First-principles data

hybrid DFT (HSE06) gives tetragonal RuCeSbO (P4/nmm, no. 129) a formation energy from the elements of -2.00 eV atom⁻¹.
hybrid DFT (HSE06) gives cubic WHf₆Si (Pm-3, no. 200) a K_0 of 117 GPa.
DFT-PBEsol predicts that AgBi2F8 (C2/m) (at 20 GPa) has an average volume per atom of 10.9 Å3/atom.
hybrid DFT (HSE06) gives trigonal PtPdMnO₆ (P-31m, no. 162) (remark: not the ground state) a largest single-site spin moment (m_max) of 3.185 μ_B.
DFT (r2SCAN) predicts that Hg2SO4 (P2/c) has a CBM effective mass of 0.38 m₀.
DFT (LDA) predicts that Zn2Hg3Te5 (I-4m2) has a formation energy from the elements of -0.15 eV atom⁻¹.
r2SCAN+D4 gives tetragonal KrF₂ (P4₂/mnm, no. 136) (at 4 GPa) an average volume per atom of 16.9 Å3/atom.
DFT (r2SCAN) predicts that monoclinic AlTi₂BaO₆ (Cm, no. 8) (+1% uniaxial deformation along [001]) has a distance from barium to the furthest atom in its first coordination sphere of 2.631 Å and an average Poisson strain of -0.277 %.
DFT-PBEsol predicts that LaCu4Sn2 (I4/mcm) (remark: without LO-TO splitting) has an ω_max(Γ) of 232 cm⁻¹.
DFT (r2SCAN) gives trigonal SnSeO (P3₁, no. 144) (biaxially strained by +0.5% in the (0001) plane) a cell length a of 6.201 Å, a lattice constant c of 6.897 Å, a crystal density of 4.636 g/cm3, a mean NN distance of 2.147 Å, a minimum first-shell distance around Sn of 1.960 Å and a distance from tin to the furthest atom in its first coordination sphere of 1.977 Å.
DFT (LDA) predicts that orthorhombic CTe₂ (Pbcn, no. 60) has an average volume per atom of 29.1 Å3/atom.
LMBJ gives triclinic C₄H₈N₃O₄P (P1, no. 1) (at 3 GPa) a calculated lowest direct bandgap of 4.320 eV.
PBEsol+DMFT predicts that tetragonal InPd₅Co₄ (P4/mmm, no. 123) has a maximum long-time d-shell magnetic moment in the paramagnetic phase of 1.870 μ_B and a maximum short-time (τ = 0) d-shell moment of 1.979 μ_B.
PET-OMat-S+D3(BJ) (machine-learned potential) gives hexagonal InSe (P6₃mc, no. 186) an average volume per atom of 29.4 Å3/atom.
WC gives orthorhombic Ta₂CuO₆ (Cmmm, no. 65) (remark: doubtful: it includes the strain energy of another functional's geometry) an energy difference ΔE with respect to the P42/mnm ordered configuration of 47.56 meV/atom.
DFT (r2SCAN) gives orthorhombic Cu₂KPSe₄ (I222, no. 23) (remark: doubtful) a CBM effective mass of 0.66 m₀.
AM05 gives B1 SrO (remark: doubtful) a K_0 of 89 GPa. Measurements on SrO (Fm-3m) find a bulk modulus of 91.2 GPa (adiabatic).
DFT (r2SCAN) gives rhombohedral ScIn₂BN₄ (R3m, no. 160) a directionally averaged hole effective mass (harmonic mean) of 0.564 m₀.
DFT (r2SCAN) gives monoclinic RuPbO₃ (P2₁/m, no. 11) a K_0 of 86 GPa. Experimentally, RuPbO3 (orthorhombic perovskite Pbnm, Pnma) has a bulk modulus of 189.8 GPa (powder, 300 K, synchrotron XRD in diamond anvil cell).
hybrid DFT (HSE06) gives orthorhombic ScCa₃NSb₂ (Immm, no. 71) (-0.5% uniaxial deformation along [010]) a distance from calcium to the furthest atom in its first coordination sphere of 2.578 Å and an average Poisson strain of 0.084 %.
PBEsol+DMFT predicts that trigonal Mn₆CO₂ (P-31m, no. 162) (at 10 GPa) has a maximum long-time d-shell magnetic moment in the paramagnetic phase of 2.457 μ_B and a maximum short-time (τ = 0) d-shell moment of 2.986 μ_B.
PBEsol+U+SOC predicts that tetragonal Sn₃Gd (P4/mmm, no. 123) (-1% uniaxial deformation along [110]) has an electronic density of states near the Fermi level (within about 0.4 eV) of 0.478 states/eV per atom, a largest single-site spin moment (m_max) of 6.905 μ_B and a highest atom-resolved orbital moment m_L in absolute value of 0.005 μ_B.
sX-LDA gives trigonal VBaNaF₆ (P312, no. 149) (biaxially strained by +1% in the (0001) plane) a net spin moment of 0.22 μB per atom.
DFT (r2SCAN) gives monoclinic ordered In₀.₄Ga₀.₆As (Cm, no. 8) a formation energy from the elements of -0.41 eV atom⁻¹.